Simulation summary

C10H6O6 (C2/c), at 1.5 GPa
functional: PET-OMAD-S+D3(BJ) (machine-learned potential)
cell volume per atom: 9 Å³ per atom
measured: C10H6O6 (C2/c) at ambient pressure: volume 10.47 Å³/atom (296 K, diffraction)

TaTiNb5Pd (Immm), ε_[100] = +2.4%, uniaxial
functional: r2SCAN
density of states N(E) averaged over approximately EF ± 0.2 eV: 1.282 states/eV per atom
strain-induced change in total energy: 3.566 meV atom⁻¹
σ_uniaxial (tensile > 0): 2.667 GPa

Tl2O6BrCl (R3m)
functional: HSE06
ΔEf: -0.2 eV atom⁻¹

CeMnCuGe2 (I-4m2)
functional: MS-PBEl
magnetic moment: 0.9 μB/atom

V4N (Pm-3m)
functional: MACE-MPA-0 (machine-learned potential)
ΔEf: -0.5 eV atom⁻¹

ZrPt4Au4 (I4/mmm)
functional: MS-B86bl
calculated Eg: 0.0 eV

TiPt2S3Se3 (Cm)
functional: rev-vdW-DF2
calculated Eg: 0.0 eV

IrCo2PdGa4 (C2/m), C2/m order
functional: SevenNet-0 (machine-learned potential)
K0: 148 GPa

C13H10N4Se5 (C2)
functional: LDA
remark: doubtful: it includes the strain energy of another functional's geometry
ΔEf: 0.1 eV atom⁻¹

CsCl-type MgO, pressure: 4 GPa
functional: WC
hole effective mass (harmonic mean over directions): 1.126 mₑ

Ag4In3Sn3 (P2/c), at the lattice parameters of Ni4In3Sn3
functional: N12
density of states N(E) averaged over approximately EF ± 0.4 eV: 0.299 states/eV per atom

Ge5Si4C3 (Pm), +1.8% shear deformation between [001] and [010]
functional: MS2
calculated Eg: 0.0 eV

MgSn2PbTe4 (P2/m)
functional: WC
K0: 48 GPa

MoP2 (Cmc2_1), ε_[100] = -1.5%, uniaxial
functional: r2SCAN
calculated Eg: 0.0 eV
measured: unstrained MoP2 (orthorhombic Cmc21): band gap 0 eV (metallic, no gap)

HgBe7S5Se3 (P3m1)
functional: vdW-DF2
hole effective mass (harmonic mean over directions): 0.732 mₑ
median photon energy hν for optical transitions: 6.741 eV

WNi3 (Pmmn)
functional: PET-OMat-S (machine-learned potential)
ΔEf: -0.1 eV atom⁻¹